First-principles data

Q: What does DFT-PBEsol give for S incorporated on the Br sublattice (S_{Br}) in ordered CsCl0.5Br0.5 (P4/mmm, #123) (12.5% S doping, +1.2% biaxial strain in the (001) plane)?
A: The M_tot per cell is 1 Bohr magnetons and the largest on-site spin moment is 0.419 Bohr magnetons.

Q: What does r²SCAN+rVV10 give for Hf2TiC3 (P2/m, #10)?
A: The density of states within about 0.4 eV of the Fermi energy is 0.126 states/eV per atom.

Task: estimate the SevenNet-0 (machine-learned potential) result for ordered NiGe0.5Si0.5 (Pmn21, #31) (remark: without LO-TO splitting).
Answer: ω_max(Γ) 340 cm⁻¹

Task: estimate the PBE+D3(BJ) result for an ultrathin sheet of BiSbSeTe2 (P2/m, #10) (2 ML).
Answer: electron affinity χ 4.46 eV

Q: What does AM05 give for the (10-10) surface of In6As3SbP2 (P31m) (19.3 Å film) (remark: doubtful: it includes the strain energy of another functional's geometry)?
A: The surface formation energy is 0.50 J/m².

Q: What does DFT-PBEsol give for B2 CuPd (Pm-3m, #221) (remark: doubtful)?
A: The density of states within about 0.4 eV of the Fermi energy is 0.654 states/eV per atom.

Q: What does DFT (LDA) give for GaSb?
A: The V/N is 27.8 Å3/atom.

Q: What does B3LYP give for a neutral Ni-on-S antisite (Ni_{S}) (site 2 of 2) in NiPS3 (C2/m, #12) (supercell size: 30 atoms)?
A: The calculated max. energy gap near E_F is 2.348 eV, the calculated HOMO-LUMO energy gap ΔE_HL is 2.348 eV, the M_tot per cell is 0.000 Bohr magnetons and the largest on-site spin moment is 1.428 Bohr magnetons.
Experiment gives NiPS3 (C2/m) an optical gap of 1.8 eV (roughly, the onset of absorption above weak d–d peaks, between 10 and 400 K, by spectroscopic ellipsometry, on a single crystal).

Q: What does RPBE give for Cd incorporated on the In sublattice (Cd_{In}) in Cu2GaInO4 (P-3m1, #164) (1 of 4 replaced) (remark: doubtful: it includes the strain energy of another functional's geometry)?
A: The ΔE_sub is 1.78 eV.

Q: What does PBE+D4 give for AuGa (Pnma) (remark: doubtful: it includes the strain energy of another functional's geometry)?
A: The ΔE_f is -0.22 eV atom⁻¹.

Q: What does PBE+D3(BJ) give for an ultrathin sheet of BiSb3SeTe5 (Cm, #8) (1 layer thick)?
A: The IP is 4.95 eV.

Task: estimate the DFT (LDA) result for the (110) surface of HfTiN2 (P4/mmm) (8.8 Å film) (remark: doubtful: it includes the strain energy of another functional's geometry).
Answer: surface formation energy 1.79 J/m²

Task: estimate the DFT-PBEsol result for Ca incorporated on the La sublattice (Ca_{La}) in LaRu3Si2 (P6/mmm, #191) (1 of 6 replaced) (remark: doubtful: the cells may differ in a second way, such as a distortion that only some of them made, so their differences needn't come from the stated change).
Answer: cell length a 5.636 angstrom, c lattice constant 3.516 angstrom, ⟨d⟩ from the doped site to its 20 NNs 3.316 angstrom and lattice volume change on a per-atom basis -1.190 %

Task: estimate the revPBE result for CaMg9FeCo (P-6m2).
Answer: density of states within about 0.4 eV of the Fermi energy 0.750 states/eV per atom, spin polarisation in the vicinity of the Fermi level -30.84 % and largest on-site spin moment 2.581 Bohr magnetons

Task: estimate the DFT-PBEsol result for HfWC (P3m1, #156).
Answer: θ_D from the mean sound velocity 385.0 K

Q: What does PBE+D3(BJ) give for an ultrathin sheet of ZrTiSe3Te (Pm, #6) (3 ML)?
A: The cleavage energy E_cl is 0.53 J/m².

Task: estimate the DFT-PBEsol result for the Ti2HfCN2(010) surface (Imm2, #44) (6.5 Å thin film).
Answer: average nearest-neighbor distance ⟨d_NN⟩ 2.100 angstrom, geometric slab thickness excluding atomic radii 4.429 angstrom and shortest interatomic distance 2.033 angstrom

Q: What does DFT-PBEsol give for the B2 CoAl(110) surface (Pm-3m, #221) (10.0 Å thin film)?
A: The density of states within about 0.2 eV of the Fermi energy is 0.605 states/eV per atom.

Task: estimate the DFT (LDA) result for the wolframite-type ScTaO4(001) surface (P2/c, #13) (10.2 Å thin film) (remark: doubtful: it includes the strain energy of another functional's geometry).
Answer: surface formation energy 1.65 J/m²

Q: What does r²SCAN+SOC give for the neutral H interstitial (H_{i}) in IrCuAl4 (R-3m, #166) (supercell size: 24 atoms)?
A: The density of states within about 0.4 eV of the Fermi energy is 0.344 states/eV per atom.

Q: What does DFT-PBE give for the L10 NiPd(110) surface (P4/mmm, #123) (7.7 Å thin film)?
A: The vacuum work function is 4.98 eV.

Q: What does DFT-PBE give for a neutral Al vacancy (V_{Al}) (site 7 of 7) in Ti4NiAl11 (P4mm, #99) (supercell size: 32 atoms)?
A: The density of states within about 0.4 eV of the Fermi energy is 0.598 states/eV per atom, the spin polarisation in the vicinity of the Fermi level is -0.38 % and the largest on-site spin moment is 0.158 Bohr magnetons.

Q: What does PET-MAD-S 1.6 (machine-learned potential) give for ordered Ga0.8Al0.2As (Imm2, #44)?
A: The V/N is 22.8 Å3/atom.

Q: What does DFT-PBEsol give for a neutral S vacancy (V_{S}) in Co3S4 (I41/amd, #141) (supercell size: 28 atoms)?
A: The mean outward displacement of first-shell atoms from the defect site is 0.132 angstrom and the maximum host-atom displacement is 0.202 angstrom.